First-principles data

PbSnSTe (R3m, rhombohedral) ((11-20) in-plane biaxial strain of -1.2%) was studied in revPBE, where its volume equals 30.9 Å³/atom.
Within PBEsol+U, MnNiCl4 (Cmmm) (+2.25% shear strain between [001] and [010]) is found to have a magnetic moment of 0.50 μB per atom.
ScLuGa2O6 (P-3m1, trigonal) was studied in DFT-PBE, where its ρ_calc equals 6.429 g/cm^3, its nearest-neighbor distance averaged over all atoms equals 2.005 Å, its cell parameter a equals 3.390 Å, its lattice parameter c equals 11.82 Å and its average Ga-site bond length (5 nearest neighbors) equals 1.957 Å.
Within DFT-PBE, ordered YSc0.5In0.5N2 (I4/mmm, tetragonal) is found to have an energy relative to the ordered I-4m2 structure of -0.469 meV atom⁻¹.
Cu2In5 (I4/mmm, tetragonal) (external pressure of 4 GPa) was studied in DFT-PBE, where its cell parameter a equals 3.212 Å, its lattice parameter c equals 27.79 Å, its ρ_calc equals 8.120 g/cm^3, its nearest-neighbor distance averaged over all atoms equals 2.927 Å, its smallest first-neighbour distance of indium equals 2.808 Å and its longest In bond length in the first coordination shell equals 3.340 Å.
Measurements on La2O3 (C-form, Ia-3) find an optical gap of 5.6 eV (film, onset of strong absorption, UV absorption edge). Within GW (G₀W₀@PBE), A-type lanthanum(III) oxide is found to have a calculated Eg^dir of 5.504 eV.
LiInPI (R3m, rhombohedral) (external pressure of 0.5 GPa) was studied in GLLB-SC (remark: doubtful), where its directionally averaged hole effective mass (harmonic mean) equals 0.414 m₀.
Within r²SCAN+rVV10, BiSbSTe2 (R3m, rhombohedral) (remark: without LO-TO splitting) is found to have a top zone-centre optical mode of 205 cm⁻¹.
Experiment gives InP (F-43m) a Debye temperature of 321 K. NaCl-type indium monophosphide was studied in GFN1-xTB (tight binding), where its elastic-constant Debye temperature TD equals 353.5 K.
Ir5Ni2Pt (Pm, monoclinic) (external pressure of 6 GPa) was studied in DFT (r2SCAN), where its mean density of states in a window of roughly ±0.2 eV centred on EF equals 1.258 states/eV per atom.
Within WC, Cu3TeS3Cl (R3m, rhombohedral) is found to have a directionally averaged hole effective mass (harmonic mean) of 0.829 m₀.
Measurements on TiS (R-3m) find a volume of 14.86 Å³/atom (diffraction). Within MACE-MPA-0 (machine-learned potential), titanium monosulphide (TiS) (F-43m, cubic) is found to have a volume of 19.9 Å³/atom.
Experiment gives unstrained TiB (Pnma) a Debye temperature of 662 K (calorimetric, traces of TiB2, low-temperature specific heat). Within DFT-PBEsol, cubic titanium monoboride (fixed TiC cell) is found to have a single-crystal elastic constant C44 of 50.88 GPa, a VRH Poisson's ratio of 0.332, a polycrystalline longitudinal sound velocity of 9.557 km/s, a vt (polycrystal) of 4.797 km/s and an elastic-constant Debye temperature TD of 745.9 K.
Within revPBE, Ni2AlFe (P4/mmm, tetragonal) (uniaxial [001] strain of -1.5%) is found to have a mean density of states in a window of roughly ±0.2 eV centred on EF of 0.797 states/eV per atom, a Fermi velocity averaged over the Fermi surface of 3.147 10⁵ m/s, a spin polarisation near the Fermi level of -53.11 % and a largest local magnetic moment (spin contribution) of 2.797 Bohr magnetons.
Ti2Mo2C3Si (P63/mmc, hexagonal) was studied in SevenNet-0 (machine-learned potential) (remark: without LO-TO splitting), where its top zone-centre optical mode equals 583 cm⁻¹.
Within DFT (r2SCAN), wurtzite-derived zinc silicon nitride is found to have an effective mass of electrons of 0.34 m₀.
Within AM05, CaH12O6I2 (P321, trigonal) (remark: doubtful) is found to have a directionally averaged hole effective mass (harmonic mean) of 0.922 m₀.
SnSSe (P3m1, trigonal) ((0001) in-plane biaxial strain of -0.8%) was studied in PBE+D3(BJ), where its effective mass of electrons equals 0.30 m₀.
Ga6Al2TeSe7 (P3m1) was studied in SevenNet-l3i5+D3(BJ) (machine-learned potential), where its wavenumber of the lowest-lying optical phonon at the Brillouin zone centre (negative if imaginary) equals 10.42 cm⁻¹.
Sn3CdO4 (C2/m, monoclinic) was studied in PBE0, where its calculated E_gap equals 2.29 eV.
ordered SrHf0.5Ti0.5O3 (Amm2, orthorhombic) ((010) in-plane biaxial strain of -0.8%) was studied in DFT-PBEsol, where its directionally averaged hole effective mass (harmonic mean) equals 1.248 m₀, its strain energy per atom equals 1.830 meV atom⁻¹ and its average in-plane stress (σxx + σyy)/2 (tensile > 0) equals -2.627 GPa.
As measured, K4HgP2 (R-3m) has a volume of 35.78 Å³/atom (diffraction). K4HgP2 (R-3m, rhombohedral) was studied in PET-OMat-S (machine-learned potential), where its volume equals 36.6 Å³/atom.
Experiment gives AgAlO2 (Pna21) a band gap of 2.95 eV (powder). AgAlO2 (P63/mmc) was studied in PBE0@PBE, where its calculated E_gap equals 3.60 eV.
Experimentally, Cu3Sb (phase not stated) has a formation enthalpy of -2.5 kcal/mol (298 K). Within MACE-MPA-0 (machine-learned potential), ε-copper(I) antimonide is found to have a formation energy of 0.07 eV atom⁻¹.
Experimentally, unstrained SiO2 (P42/mnm) has an optical gap of 8.75 eV (single crystal, 290 K, optical absorption threshold). Within DFT-PBE, α-quartz silicon(IV) oxide ((0001) in-plane biaxial strain of +2%) is found to have a calculated Eg^dir of 5.881 eV.
In3GaSe3S (P3m1) (-0.75% biaxial strain in the (0001) plane) was studied in PBE+D3(BJ), where its directionally averaged hole effective mass (harmonic mean) equals 0.204 m₀, its strain energy per atom equals 0.853 meV atom⁻¹ and its average in-plane stress (σxx + σyy)/2 (tensile > 0) equals -0.640 GPa.
Li6NbAsO8 (P2, monoclinic) was studied in vdW-DF-C09 (remark: doubtful), where its directionally averaged hole effective mass (harmonic mean) equals 1.811 m₀.
Within mBJ, In2GaSb3 (Imm2, orthorhombic) is found to have a calculated Eg^dir of 0.359 eV.
yttrium platinum bismuth (YPtBi) (F-43m, cubic) was studied in DFT (r2SCAN), where its volume equals 25.1 Å³/atom.
Within DFT-PBE, FeIrNi2 (Pmm2, orthorhombic) is found to have a cell parameter a of 3.624 Å, a lattice parameter b of 3.682 Å, a lattice parameter c of 7.293 Å, a ρ_calc of 12.47 g/cm^3, a nearest-neighbor distance averaged over all atoms of 2.534 Å and a smallest first-neighbour distance of iridium of 2.565 Å.
Within hybrid DFT (HSE06), a freestanding sheet of MnBi2Se4 is found to have an electron affinity (EA) of 4.51 eV.
Within GFN1-xTB (tight binding), ordered AlSb0.25As0.75 (P-43m, cubic) (uniaxially strained by +3% along [001], zero transverse strain) is found to have a strain energy per atom of 5.537 meV atom⁻¹ and a stress along the uniaxial loading direction (positive for tension) of 2.569 GPa.